Computed values

We ran GW (G0W0@PBE) on galena (PbS) in Fm-3m (-0.75% uniaxial strain along [001]) and found that its computed band gap Eg is 0.60 eV. Measurements on unstrained PbS (Fm-3m) find a band gap of 0.4 eV (298 K).
We ran DFT (PBEsol) on ordered NbSSe₀.₅Te₀.₅ in P3m1 (ordered P3m1 structure with 27% unlike-atom pairs) and found that its computed band gap Eg is 0.00 eV.
When ordered ZrS₀.₇₅Se₁.₂₅ in P3m1 (in the unit cell of Pt₄S₃Se₅) is calculated with rev-vdW-DF2, the computed band gap Eg is 0.00 eV.
We ran HSE06@PBE on ordered SnS₁.₅Se₀.₅ in Cm ((100) in-plane biaxial strain of -0.75%) and found that its computed band gap Eg is 1.66 eV.
When CsLiCdF4 in P4/mmm (on the lattice of CsLiZnF4) is calculated with HSEsol, the computed band gap Eg is 4.97 eV.
We ran DFT (PBEsol) on ordered Sc₀.₆In₀.₄N in R3̄m ((0001) biaxial strain, ε∥ = +2.4%, ε⊥ = 0) and found that its computed band gap Eg is 1.21 eV.
We ran rev-vdW-DF2 on TiSe in P6₃/mmc ((0001) biaxial strain, ε∥ = +2.4%, ε⊥ = 0) and found that its computed band gap Eg is 0.00 eV.
We ran RPBE on TiVSi2 in Cmmm (at 4 GPa) and found that its computed band gap Eg is 0.00 eV.
When MgSnO₂ in P4mm is calculated with HSE06@PBE, the computed band gap Eg is 2.26 eV.
We ran DFT (PBE) on LuYGa₂O₆ in P4/mmm and found that its computed band gap Eg is 2.90 eV.
We ran r2SCAN meta-GGA on Cd₂HgF₆ in P3̄m1 ((0001) in-plane biaxial strain of +1.5%) and found that its computed band gap Eg is 2.55 eV.
When ordered GeS₀.₅Se₁.₅ in C2 is calculated with HSE06@PBE, the computed band gap Eg is 2.61 eV.
When Cd3Bi2S2Cl8 in C2/m is calculated with HSE06@PBE, the computed band gap Eg is 3.74 eV.
When CrFeCo₂N₄ in Cm ((001) in-plane biaxial strain of -1%) is calculated with DFT-LDA, the computed band gap Eg is 0.00 eV.
We ran DFT-LDA on KMgLaWO₆ in F4̄3m and found that its computed band gap Eg is 2.48 eV.
When ordered ZnS₀.₅Se₀.₅ in P3m1 ((0001) in-plane biaxial strain of -1%) is calculated with DFT-LDA, the computed band gap Eg is 1.63 eV.
When tetragonal NaNbO₃ in P4/mbm ((100) in-plane biaxial strain of +1%) is calculated with HSE06@PBE, the computed band gap Eg is 3.53 eV. In the lab, unstrained NaNbO3 (Pbcm) shows a band gap of 3.28 eV (approximate).
We ran GW (G0W0@PBE) on 2H-CuAlO2 in P63/mmc (-1.2% biaxial strain in the (0001) plane) and found that its computed band gap Eg is 3.00 eV.
When In₄P₂NSb in R3m is calculated with WC, the computed band gap Eg is 0.00 eV.
We ran HSE06 hybrid DFT on thortveitite-type Cd₂V₂O₇ and found that its computed band gap Eg is 3.94 eV.
We ran HSE03 on ordered Sn₀.₅Ge₀.₅O₂ in Cmmm and found that its computed band gap Eg is 2.09 eV.
When Sr3HfTi2O9 in P4/mmm (at 2.5 GPa) is calculated with r2SCAN meta-GGA, the computed band gap Eg is 2.28 eV.
We ran HSE06 hybrid DFT on GaSc4N5 in I4/m and found that its computed band gap Eg is 1.61 eV.
When Hf₃Ge₂ in P4/mbm (+3.6% [110] uniaxial strain) is calculated with DFT (PBEsol), the computed band gap Eg is 0.00 eV. In the lab, unstrained Hf3Ge2 (P4/mbm) shows a band gap of 0 eV (metallic, no gap).